Simulation summary

compound & symmetry & system & experiment & functional & result \\
\hline
spinel NiCr2O4 & No. 227 & - & volume = 10.24 Å³/atom (302 K, diffraction) & r²SCAN & volume 10.2 Å³/atom \\
demicheleite-(Cl) (BiSCl) & No. 62 & compare: mixture & - & PBEsol against the same mixture & energy in PBEsol above the mixture of its competing phases -32 meV per atom \\
RuOF3 & No. 63 & - & - & r2SCAN+rVV10 & density 4.43 g/cm³; cohesive energy 4.06 eV/atom \\
Na2MoCl4 & No. 124 & - & - & r2SCAN+U+rVV10 & formation energy -1.57 eV/atom \\
Pb2Ge3O8 & No. 12 & - & - & PBE & net magnetic moment 0.00 μB/atom \\
K3P & P63/mmc & - & - & r2SCAN+rVV10 & density 1.80 g/cm³; cohesive energy 1.94 eV/atom \\
SrNiF5 & No. 15 & - & - & r2SCAN+U & largest atomic moment 0.90 μB; magnetisation 0.00 T; lead of parallel spins over the best other order -43 meV per magnetic atom \\
Mn2BiSb & No. 187 & transition: Curie & - & PBE disordered spins, mean field & mean-field Curie temperature from disordered spins 912 K \\
KMo2O4 & P-1 & - & - & r2SCAN+rVV10 & shear modulus 51 GPa; Young's modulus 132 GPa \\
NaFeO2 & No. 227 & - & - & r2SCAN+U & calculated band gap 1.97 eV \\
Cs3NiO2(O2)2 & P-1 & - & - & r2SCAN+U & density 3.46 g/cm³; energy above competing phases 40 meV/atom \\
NaLiZn2N2 & No. 115 & - & - & r²SCAN & formation energy -0.08 eV/atom \\
RaInGeH & No. 156 & - & - & r²SCAN & density 6.75 g/cm³; cohesive energy 3.02 eV/atom \\
TiAuIn & No. 216 & - & - & r²SCAN & density 9.60 g/cm³; energy above competing phases 1 meV/atom; cohesive energy 3.87 eV/atom \\
TiCl3 & No. 12 & - & TiCl3 (phase not stated): formation enthalpy = -172.3 kcal/mol (298 K, reduction equilibria) & PBE & formation energy -1.65 eV/atom \\
CsSm2CuSe4 & Cmcm & - & - & r²SCAN & density 5.93 g/cm³; energy above competing phases -18 meV/atom \\